DFT results

Ge2BiSbTe5 (P1) (P1 order with 56% unlike pairs) was studied in PET-OMat-S (machine-learned potential), where its formation energy from the elements equals -0.10 eV per atom.
monoclinic S1 Se7 Sn8 (Pm, #6) was studied in DFT (LDA), where its formation energy from the elements equals -0.51 eV per atom.
Within DFT-PBEsol, monoclinic Ag1 Au1 Te4 (P2/c, #13) (-1.5% (100) biaxial strain) is found to have a longest Ag bond length in the first coordination shell of 3.068 Å and an out-of-plane strain normal to (100) of 1.243 %.
Y2InGaO6 (R3) (at 8 GPa) was studied in WC (remark: doubtful), where its directional harmonic mean hole mass ⟨1/mh*⟩⁻¹ equals 2.721 m₀.
monoclinic Ge7 Se8 Sn1 (Cm, #8) (+1.6% (001) biaxial strain) was studied in GLLB-SC (remark: doubtful: the k-points may have missed a band edge, or a crossing of bands), where its CBM effective mass equals 0.62 m₀.
monoclinic Al9 Ir2 (P2_1/c, #14) (uniaxially strained by -3.6% along [001]) was studied in DFT-PBE, where its calculated band-gap energy equals 0.00 eV.
monoclinic Pb1 Se2 Te2 Zn3 (Pm, #6) (keeping the HgZn3Se2Te2 lattice) was studied in DFT (r2SCAN), where its calculated smallest direct gap equals 1.270 eV.
Within PET-MAD-S 1.6 (machine-learned potential), monoclinic C3 Hf1 N3 Ti5 (Cm, #8) (under biaxial strain of +3.6% in the (100) plane, other dimensions fixed) is found to have a ΔE vs. the undeformed cell of 48.05 meV atom⁻¹ and an average in-plane stress (tensile positive) of 18.67 GPa.
cubic Cd1 O4 Zn3 (P-43m, #215) was studied in DFT-PBEsol, where its incompressibility equals 133 GPa.
Measurements on CsI (Pm-3m) at ambient pressure find a band gap of 6.2 eV. B2 CsI (P = 4 GPa) was studied in PBE0@PBE, where its calculated smallest direct gap equals 5.579 eV.
Within PET-OMAD-S+D3(BJ) (machine-learned potential), monoclinic Ga1 Li1 S2 (P2_1, #4) is found to have an incompressibility of 47 GPa.
CdSn3O4 (P4mm) (on the lattice of MgSn3O4) was studied in rev-vdW-DF2, where its calculated band-gap energy equals 0.24 eV.
Within DFT-PBEsol, trigonal C1 N1 V2 (P-3m1, #164) (uniaxially strained by -1% along [0001]) is found to have an electronic density of states near the Fermi level (within about 0.2 eV) of 0.796 states/eV per atom, a near-EF spin polarization of -7.53 %, a maximum spin magnetic moment on a single atom of 0.367 Bohr magnetons, a ΔE vs. the undeformed cell of 1.838 meV atom⁻¹ and a σ (uniaxial, tension positive) of -6.620 GPa.
ZrTiN2 (R-3m) (-1% biaxial strain in the (0001) plane) was studied in DFT-PBEsol, where its calculated band-gap energy equals 0.00 eV.
orthorhombic Ge3 O8 Si1 (Cmmm, #65) was studied in CHGNet 0.3.0 (machine-learned potential), where its average volume per atom equals 9.3 Å³ per atom.
Li3Bi (P63/mmc) (-1.6% uniaxial strain along [0001]) was studied in PBE+D3, where its directional harmonic mean hole mass ⟨1/mh*⟩⁻¹ equals 0.253 m₀.